Ru3Ir [Imm2, #44], (1 0 0) facet, 8.1 Å film / DFT (PBE) / computed VBM–CBM gap 0.00 eV
La2AlGaO6 [R-3, #148] / MACE-MPA-0 (machine-learned potential) / modulus of rigidity (Hill average) 91.67 GPa / isotropic Young's modulus in the Voigt–Reuss–Hill (VRH) scheme 235.1 GPa / highest Γ-point phonon frequency of the simulation cell 687.6 cm-1 / mixing energy relative to LaGaO3 and LaAlO3 in the R-3c structure 3.048 meV per atom
SnPtS4 [P2/m] / DFT (LDA) / hole conductivity effective mass (directional harmonic mean) 0.455 mₑ / modulus of rigidity (Hill average) 35.13 GPa / isotropic Young's modulus in the Voigt–Reuss–Hill (VRH) scheme 86.67 GPa / νH 0.234
ZnAl3C3 [R3m, #160] / DFT (PBEsol) / cell parameter a 3.379 Å / length of lattice vector c 24.75 Å / density 3.712 g/cc / average nearest-neighbor distance 1.990 Å / minimum distance between any two atoms 1.969 Å
zinc-blende InBi, (1 1 0) facet, 14.5 Å film / DFT (PBE) / average nearest-neighbor distance 2.950 Å / height difference between the highest and lowest nuclei in the film 12.75 Å / minimum distance between any two atoms 2.937 Å
WMo2 [Fmmm, #69], (0 0 1) facet, 20.0 Å film / DFT (PBEsol) / γ_surf 3.15 J m-2
Pb2Sn4Se3Te3 [P2/m, #10], neutral antisite selenium on the lead sublattice (next to 4 Se and 2 Te), 24-atom cell / revPBE / computed occupied-unoccupied gap 0.000 eV
MgTa2O6 [P42/mnm], (001) surface, 4.6 Å film / HSE06@PBE / computed minimum direct energy gap 3.637 eV [experiment: bulk MgTa2O6 (P42/mnm): band gap 4.28 eV (absorption edge in optical transmission)]